First-principles data

At the r2SCAN+rVV10 level, ordered AlSb0.5P0.5 in I-42d, no. 122 shows a volume per atom of 24.4 A^3/atom.
According to r2SCAN, Sc5RhAu4 in P4/mmm has a volume per atom of 18.8 A^3/atom.
At the r2SCAN level, CaAs2O6 in P6_3/mcm, no. 193 shows a volume per atom of 11.6 A^3/atom.
According to r2SCAN, AlCoY2 in P4/mmm, no. 123 has a volume per atom of 21.8 A^3/atom.
According to r2SCAN, PdNiV in Pmmm, no. 47 has a volume per atom of 12.8 A^3/atom.
According to r2SCAN+rVV10, La6AsP3S2 in C2/m, no. 12 has a volume per atom of 27.2 A^3/atom.
According to r2SCAN, RbPN2 in C2/c has a volume per atom of 17.8 A^3/atom.
According to r2SCAN+rVV10, MgTbTlBr6 in P-31c, no. 163 has a volume per atom of 33.7 A^3/atom.
According to r2SCAN, Ga2InSr4 in R-3m, no. 166 has a volume per atom of 34.8 A^3/atom.
According to r2SCAN, AuPt4Ba2As3 in P-4m2, no. 115 has a volume per atom of 21.4 A^3/atom.
According to r2SCAN+rVV10, C20H22Br2I2N8O4S2 in P-1 has a volume per atom of 11.4 A^3/atom.
According to r2SCAN, BiGaSe3O9 in P2_12_12_1, no. 19 has a volume per atom of 14.8 A^3/atom.
According to r2SCAN, NdBO3 in Pnma, no. 62 has a volume per atom of 11.7 A^3/atom. When it is measured, the volume is 11.73 Å³/atom (diffraction).
According to r2SCAN, Rh2MnHf in P4/mmm, no. 123 has a volume per atom of 15.8 A^3/atom.
At the r2SCAN level, Zr2TiNiPd3As4 in Pm shows a volume per atom of 17.1 A^3/atom.
At the r2SCAN+rVV10 level, TiCsPS5 in P-1, no. 2 shows a volume per atom of 26.2 A^3/atom.
At the r2SCAN level, AuPdNiSc in I-4m2, no. 119 shows a volume per atom of 15.4 A^3/atom.
According to r2SCAN, Ag2Mg4La in P4_2/mnm, no. 136 has a volume per atom of 23.0 A^3/atom.
At the r2SCAN+rVV10 level, Zn2Ba3Sb2As2 in C2/m, no. 12 shows a volume per atom of 30.5 A^3/atom.
At the r2SCAN level, cubic ScF3 shows a volume per atom of 16.4 A^3/atom. In the lab, it shows a volume of 16.15 Å³/atom (300 K, diffraction).
According to r2SCAN, Ni12Co3V in P4/mmm, no. 123 has a volume per atom of 10.7 A^3/atom.
At the r2SCAN level, ordered Mg1.5Zn4.5Pd in Immm, no. 71 shows a volume per atom of 16.1 A^3/atom.
At the r2SCAN level, GaZr2C in R3m, no. 160 shows a volume per atom of 17.0 A^3/atom.
According to r2SCAN, Rh4Zr3Y2 in P2_1/c, no. 14 has a volume per atom of 20.3 A^3/atom.
At the r2SCAN+rVV10 level, SnBa2As2 in P4/mbm, no. 127 shows a volume per atom of 30.6 A^3/atom.
At the r2SCAN+rVV10 level, C20H22N2NiO10S2 in P-1, no. 2 shows a volume per atom of 9.7 A^3/atom.
According to r2SCAN, Ta4Ca5O15 in P-3c1, no. 165 has a volume per atom of 12.6 A^3/atom.
At the r2SCAN level, ZnNiNb2 in P4/mmm, no. 123 shows a volume per atom of 14.9 A^3/atom.
According to r2SCAN, CuIrTaO6 in P42nm has a volume per atom of 10.9 A^3/atom.
According to r2SCAN, Ru3MnNb2 in P6_3/mmc, no. 194 has a volume per atom of 15.1 A^3/atom.
At the r2SCAN level, Zr6ON in R-3, no. 148 shows a volume per atom of 18.1 A^3/atom.
At the r2SCAN level, V4Ta2Si3C3 in C2/c, no. 15 shows a volume per atom of 11.9 A^3/atom.